calcite-type VBO3 (R-3c) was studied in DFT-r2SCAN, where its net spin moment equals 0.40 μ_B/atom. In the lab, it shows a saturation moment per atom of 0.362 μB (single crystal, static magnetisation).

Within DFT-PBEsol, GdB6 (gadolinium hexaboride) (Pm-3m) (remark: in its own antiferromagnetic order) is found to have a net spin moment of 0.00 μ_B/atom.